Computed values

| compound | space group | case | theory | remark | result | measured |
|---|---|---|---|---|---|---|
| Cu6Ba3SiGe2 | C2/c | - | r²SCAN | - | calculated density 6.142 g/cm3; average nearest-neighbor distance 2.619 Å; lattice parameter a 11.54 Å; unit-cell parameter b 12.72 Å; c-axis lattice parameter 7.284 Å; cell angle beta (conventional cell) 102.2 deg | - |
| NbMo4N4 | I4/m | - | PET-OMat-S (machine-learned potential) | - | cell volume per atom 10.9 Å³/atom | - |
| Pd2NiCo | P-6m2 | - | r²SCAN | doubtful: two programs disagree under PBEsol | magnetic moment 0.84 μB per atom | - |
| chalcopyrite ZnGeAs2 | I-42d | +2.4% uniaxial strain along [100] | r2SCAN0 | - | computed minimum direct band gap 1.688 eV | unstrained ZnGeAs2 (chalcopyrite, I-42d): band gap = 1.15 eV (300 K) |
| LaBi2O4Cl | P4/mmm | +1% biaxial strain in the (001) plane, other dimensions held | HSE06 | - | absorption edge at α = 10 μm⁻¹ 4.067 eV; optical reflectance for 589 nm light 15.53 %; index of refraction at 589 nm 2.301; extinction coefficient κ (λ = 589 nm) 0.000; index of refraction at 193 nm 2.753; extinction coefficient κ (λ = 193 nm) 1.287 | - |
| In2CS | I-42d | +4.5% uniaxial strain along [110], other dimensions held | PBEsol | - | absorption edge at α = 10 μm⁻¹ 2.080 eV; optical reflectance for 589 nm light 30.80 %; index of refraction at 589 nm 3.420; extinction coefficient κ (λ = 589 nm) 0.484; index of refraction at 193 nm 1.666; extinction coefficient κ (λ = 193 nm) 1.867 | - |
| Pd4Ag5 | Immm | -3% biaxial strain in the (100) plane | HSE06 | - | density of states within about 0.2 eV of the Fermi energy 0.227 states/eV per atom; strain energy 18.04 meV per atom; half-trace of the in-plane stress tensor (compression negative) -5.832 GPa | - |
| Cr2Sc2Ba3As2O5 | I4/mmm | - | PET-OMat-S (machine-learned potential) | - | elastic stiffness constant C44 41.08 GPa; Poisson's ratio (Voigt–Reuss–Hill average) 0.310; longitudinal sound velocity v_l (polycrystalline) 5.112 km/s; S-wave velocity of the polycrystalline material 2.680 km/s; Debye temperature derived from elastic moduli 339.9 K | - |
| PdPt4FeSb | P4/mmm | - | MACE-MPA-0 (machine-learned potential) | - | cell volume per atom 16.9 Å³/atom | - |
| ReUB3 | P63/mmc | +3.6% biaxial strain in the (0001) plane | mBEEF | - | cell volume per atom 11.6 Å³/atom | unstrained ReUB3 (P63/mmc): volume = 11.40 Å³/atom (diffraction) |
| FeSe2 | C2/m | - | r²SCAN | - | cell volume per atom 17.1 Å³/atom | FeSe2 (Pnnm): volume = 16.61 Å³/atom (diffraction) |
| Al5In2P3As4 | R3m | - | PET-OMat-S (machine-learned potential) | - | cell volume per atom 23.9 Å³/atom | - |